## A15 SnNb3 [Pm-3n]
DFT (PBE) results
volume: 18.8 Å³/atom
experiment: volume = 18.33 Å³/atom (diffraction)

## Tl [P63/mmc]
hybrid DFT (HSE06) results
volume: 30.2 Å³/atom
experiment: volume = 28.04 Å³/atom (5 K, diffraction)

## Bi6Cu3S10I [Pnma]
vdW-DF3-opt2 results
volume: 23.8 Å³/atom
experiment: volume = 23.98 Å³/atom (296 K, diffraction)

## ferroelectric TaLiO3 [R3c]
PBE+D3 results
volume: 10.5 Å³/atom
experiment: volume = 10.56 Å³/atom (diffraction)

## trigonal SbI3
DFT (r2SCAN) results
volume: 44.4 Å³/atom
experiment: volume = 42.20 Å³/atom (diffraction)

## normal spinel Fe2ZnO4
r²SCAN+U, at 300 K with vibrations results
volume: 10.9 Å³/atom
experiment: volume = 10.74 Å³/atom (diffraction)

## rutile OsO2
r²SCAN+rVV10 results
volume: 10.5 Å³/atom
experiment: volume = 10.75 Å³/atom (diffraction)

## orthorhombic W3Al2O12
revPBE+D3 results
remark: D3 may have made this false
volume: 15.5 Å³/atom

## RhSn2 [I4/mcm]
r²SCANh results
volume: 19.4 Å³/atom
experiment: volume = 19.25 Å³/atom (diffraction)

## Pb2V2O11Se2 [P-1]
r²SCAN+D3 results
volume: 13.9 Å³/atom
experiment: volume = 14.04 Å³/atom (293 K, diffraction)

## Ba2CuTeO6 [C2/m]
HSEsol results
volume: 13.7 Å³/atom
experiment: Ba2CuTeO6 (I4/m): volume = 13.50 Å³/atom (diffraction)

## IrAs3 [Im-3]
DFT (r2SCAN) results
volume: 19.3 Å³/atom
experiment: volume = 18.97 Å³/atom (diffraction)

## tetragonal Be12Ti
BEEF-vdW results
volume: 8.6 Å³/atom

## A15 GaMo3 [Pm-3n]
B3LYP results
volume: 15.4 Å³/atom
experiment: volume = 15.06 Å³/atom (30 K, diffraction)

## Ba2B10O17 [P-1]
LAK results
volume: 10.8 Å³/atom
experiment: volume = 10.64 Å³/atom (296 K, diffraction)

## cubic Laves phase V2Hf
MACE-MPA-0 (a learned potential that was trained on PBE), at its own relaxed structure and not DFT's results
volume: 16.1 Å³/atom
experiment: volume = 16.87 Å³/atom (diffraction)